C12H12S4 [P2_1/c, no. 14] | r²SCAN+D3(BJ) | volume: 10.0 Å³ per atom; vs experiment: volume = 10.66 Å³/atom (296 K, diffraction)
calcium hydride (CaH2) [P4_2/mnm, no. 136] | HSE06 | volume: 15.8 Å³ per atom; vs experiment: CaH2 (Pnma): volume = 12.25 Å³/atom (150 K, diffraction)
Sr2CaMgCu4Sb4 [C2/m] | PBEsol | volume: 22.8 Å³ per atom
low-temperature orthorhombic NiLa2O4 | PBEsol | volume: 12.9 Å³ per atom; vs experiment: volume = 13.39 Å³/atom (diffraction)
C7H4BrNO [P21], at 2 GPa | PET-MAD-S 1.6+D3(BJ) (machine-learned potential) | volume: 10.2 Å³ per atom; vs experiment: C7H4BrNO (P21) at ambient pressure: volume = 11.71 Å³/atom (100 K, diffraction)
Mg3N2 [P-3m1], +3% biaxial strain in the (11-20) plane | TM | volume: 11.9 Å³ per atom
InZnPd2Pt4Mg8 [P2/m, no. 10] | BEEF-vdW | volume: 17.1 Å³ per atom
S2As2O9 [P21/c] | HSE06+D3(BJ) | volume: 13.7 Å³ per atom; vs experiment: volume = 14.13 Å³/atom (diffraction)
Fe5Co3PtNi intermetallic [P4mm, no. 99], -1.5% uniaxial strain along [110] | PBEsol | volume: 11.4 Å³ per atom
tungsten molybdenum sulfide (W3MoS8) [Imm2, no. 44], -1% biaxial strain in the (010) plane | rev-vdW-DF2 | volume: 17.7 Å³ per atom
UIr3B2 [P6/mmm], +1% uniaxial strain along [0001] | PBEsol | volume: 13.2 Å³ per atom; vs experiment: unstrained UIr3B2 (P6/mmm): volume = 13.24 Å³/atom (diffraction)
Ge2Te3 [P-31m, no. 162] | rev-vdW-DF2 | volume: 29.5 Å³ per atom
Pt3Mn4 intermetallic [R3, no. 146], at 20 GPa | r2SCAN (remark: not the ground state; doubtful) | volume: 13.6 Å³ per atom
MgTiVO4 [Cm] | MACE-MPA-0 (machine-learned potential) (remark: not the ground state) | volume: 10.8 Å³ per atom
Ga3InBAs5 [R3m, no. 160], at 6 GPa | PBEsol | volume: 20.4 Å³ per atom
Hg4CdSTe4 [Imm2, no. 44] | r2SCAN | volume: 33.4 Å³ per atom
hafnium zirconium nitride (Hf3Zr3N2) [R32, no. 155], at 9 GPa | PET-MAD-S 1.6 (machine-learned potential) | volume: 16.6 Å³ per atom
BiMg2SbN4 [Pmn2_1, no. 31] | PBEsol | volume: 15.1 Å³ per atom
Ba2CaSb2 [P-3m1] | PET-OMat-S (machine-learned potential) | volume: 41.8 Å³ per atom
FeSi2 [P6/mmm] | TM | volume: 12.6 Å³ per atom; vs experiment: FeSi2 (P4/mmm): volume = 12.88 Å³/atom (diffraction)
Zr4FeGa intermetallic [P4/mcc, no. 124] | PET-OMat-S (machine-learned potential) | volume: 19.8 Å³ per atom
Co3Ni intermetallic [Pmmn, no. 59] | EAM (force field) | volume: 11.1 Å³ per atom
Ti2Nb3Ru5 intermetallic [P4/mmm, no. 123], at 2.5 GPa | PBEsol | volume: 14.8 Å³ per atom
Li2LaRh [Cmcm] | PET-MAD-S 1.6 (machine-learned potential) | volume: 20.8 Å³ per atom
HfFe2Pd9 intermetallic [P4/mmm, no. 123], +1% biaxial strain in the (110) plane | PBEsol | volume: 14.7 Å³ per atom
TaW6Al intermetallic [R-3m, no. 166] | PBEsol | volume: 15.8 Å³ per atom
Mg2BaP2O8 [P-3, no. 147], -2% biaxial strain in the (0001) plane | PBEsol | volume: 14.9 Å³ per atom
silver aluminum sulfide (AgAlS2) [P3m1, no. 156] | WC | volume: 17.9 Å³ per atom; vs experiment: volume = 18.14 Å³/atom (diffraction)
CoIr3Ga4 [Im-3m] | PBEsol | volume: 13.4 Å³ per atom
cesium silver zirconium selenide (Cs2Ag2ZrSe4) [C222, no. 21], C222 order with 50% unlike pairs | HSE06 | volume: 31.8 Å³ per atom
lead tin zinc telluride (PbSn2Zn2Te5) [I4mm, no. 107] | PET-OMat-S (machine-learned potential) | volume: 30.3 Å³ per atom
AlGa3P2SbAs [P1, no. 1], at 1 GPa | r2SCAN | volume: 22.6 Å³ per atom